Simulation summary

Hg3Te2Se (Cc, #9) by HSE06 => theoretical band gap 0.00 eV
DyNbO4 (I41/a) by HSE06 (remark: 4f levels left out) => theoretical band gap 5.45 eV; vs experimental value: DyNbO4 (monoclinic fergusonite, C2/c): band gap = 4.9 eV (powder, 300 K, diffuse reflectance)
Sm3Ga5O12 garnet by HSE06 (remark: 4f levels left out) => theoretical band gap 5.11 eV
Gd3Ta12SbO36 (Cm, #8) by HSE06 => theoretical band gap 4.07 eV